First-principles data

Task: estimate the GGA-PBE result for a (11-20)-oriented ZnMgSSe surface in P3m1, no. 156 (16.1-Å-thick slab).
Answer: calculated direct band gap 2.183 eV

Task: estimate the GGA-PBE result for a (11-20)-oriented Sr2PH surface in P3m1, no. 156 (6.6-Å-thick slab).
Answer: calculated direct band gap 1.082 eV

Task: estimate the PBE+U result for a (100)-oriented tetragonal strontium titanium trioxide surface in I4/mcm, no. 140 (11.1-Å-thick slab).
Answer: calculated direct band gap 2.848 eV
Experiment gives bulk SrTiO3 (perovskite, I4/mcm) a band gap of 3.26 eV (single crystal, 3 K, optical absorption).

Task: estimate the revTPSS result for GaInP2 in Pmn21, no. 31.
Answer: calculated direct band gap 0.934 eV
In experiments on GaInP2 (alloy, F-43m), the band gap is 1.9 eV (295 K).

Q: What does GGA-PBE give for a (100)-oriented RuSeTe surface in Pmn21, no. 31 (9.9-Å-thick slab) (remark: doubtful: the gap is so narrow that the bands may be crossed or inverted)?
A: The calculated direct band gap is 0.174 eV.

Task: estimate the HSE06@PBE result for ZrHfSe4 in P21/m, no. 11.
Answer: calculated direct band gap 1.543 eV

Task: estimate the HSE06@PBE result for the (100) surface of Si2CN4 in Aea2 (13.8 Å film).
Answer: calculated direct band gap 5.157 eV

Task: estimate the HSEsol result for the (11-20) surface of AlB2P3 in P3m1 (3.4 Å film).
Answer: calculated direct band gap 2.307 eV

Q: What does PW91 give for the (110) surface of GeSiO4 in C2221 (10.2 Å film)?
A: The calculated direct band gap is 4.046 eV.

Task: estimate the PBE+D3(BJ) result for the (100) surface of In2Ga3P5 in Imm2 (8.0 Å film).
Answer: calculated direct band gap 1.446 eV
When Ga0.6In0.4P (alloy, F-43m) is measured, the optical gap is 1.85 eV (continuous film 3-3.5 nm thick on GaP(111), ion-implanted and annealed, light absorption edge extrapolation).

Q: What does HSE06+D3(BJ) give for trilithium bismuthide in P63/mmc, no. 194?
A: The calculated direct band gap is 1.372 eV.

Task: estimate the HSE06 hybrid DFT result for the (100) surface of In5P3As2 in I-4m2 (8.4 Å film).
Answer: calculated direct band gap 1.798 eV
In the lab, In5P3As2 (alloy, F-43m) shows a band gap of 0.93 eV (film, 4 K, photoluminescence).

Task: estimate the PBE0 result for a (11-20)-oriented Sc2CSe surface in R3m, no. 160 (9.5-Å-thick slab).
Answer: calculated direct band gap 2.197 eV

Task: estimate the HSE06@PBE result for WSeTe in P-3m1, no. 164.
Answer: calculated direct band gap 1.939 eV

Task: estimate the revPBE result for the (010) surface of AlNbO4 in Pbcn (11.3 Å film).
Answer: calculated direct band gap 2.732 eV

Task: estimate the PBE+D3(BJ) result for BiSb3S3Te3 in Cm, no. 8.
Answer: calculated direct band gap 0.402 eV